DFT results

formula; space group; case; method; remark; result; experiment
Ru3Rh intermetallic; No. 187; -1.5% biaxial strain in the (0001) plane; DFT-PBE; -; "density of states within about 0.2 eV of the Fermi level 0.887 states/eV per atom; mean Fermi velocity 5.301 10⁵ m/s; energy relative to the unstrained cell 11.76 meV/atom; mean in-plane stress, positive in tension -9.848 GPa"; -
B2 YZn; -; -; DFT-PBE; -; "density of states within about 0.2 eV of the Fermi level 1.125 states/eV per atom; mean Fermi velocity 3.050 10⁵ m/s"; -
silicon-II; -; -; GFN1-xTB (tight binding); -; "density of states within about 0.2 eV of the Fermi level 0.524 states/eV per atom; mean Fermi velocity 8.159 10⁵ m/s"; -
tantalum tungsten nitride (TaWN2); No. 25; -; PW91; -; "density of states within about 0.2 eV of the Fermi level 0.404 states/eV per atom; mean Fermi velocity 5.017 10⁵ m/s"; -
TiRhAl2; I4/mmm; -; WC; -; "density of states within about 0.2 eV of the Fermi level 0.875 states/eV per atom; mean Fermi velocity 2.229 10⁵ m/s; spin polarisation near the Fermi level 78.83 %; largest spin moment on one atom 0.912 μB"; -
tin titanium rhenium telluride (SnTiReTe6); No. 8; -; DFT-r2SCAN; -; density of states within about 0.2 eV of the Fermi level 0.358 states/eV per atom; -
manganese cobalt germanide (MnCo2Ge); No. 225; -; DFT-r2SCAN; -; "density of states within about 0.2 eV of the Fermi level 0.302 states/eV per atom; mean Fermi velocity 5.626 10⁵ m/s; spin polarisation near the Fermi level 83.02 %; largest spin moment on one atom 3.226 μB"; ordered moment = 3.25 μB (for Mn, XMCD)
Zr3Mg intermetallic; No. 223; -; DFT (LDA); doubtful; density of states within about 0.2 eV of the Fermi level 1.014 states/eV per atom; -
InGa2AsSb2; No. 156; +1.5% shear strain between [0001] and [1-100]; DFT (LDA); -; "density of states within about 0.2 eV of the Fermi level 0.077 states/eV per atom; energy relative to the unstrained cell 0.530 meV/atom; shear stress 0.405 GPa"; -
MnMoCN; No. 187; +2.25% shear strain between [0001] and [1-100]; DFT-PBEsol; -; "density of states within about 0.2 eV of the Fermi level 0.735 states/eV per atom; spin polarisation near the Fermi level 34.04 %; largest spin moment on one atom 1.749 μB; energy relative to the unstrained cell 2.773 meV/atom; shear stress 4.321 GPa"; -
NbRu2Ir; Fm-3m; on the lattice of NbRu2Al; rSCAN; -; "density of states within about 0.2 eV of the Fermi level 1.818 states/eV per atom; mean Fermi velocity 2.556 10⁵ m/s"; -
ZrTiSiGe; No. 6; at 3 GPa; DFT-PBEsol; -; density of states within about 0.2 eV of the Fermi level 0.263 states/eV per atom; -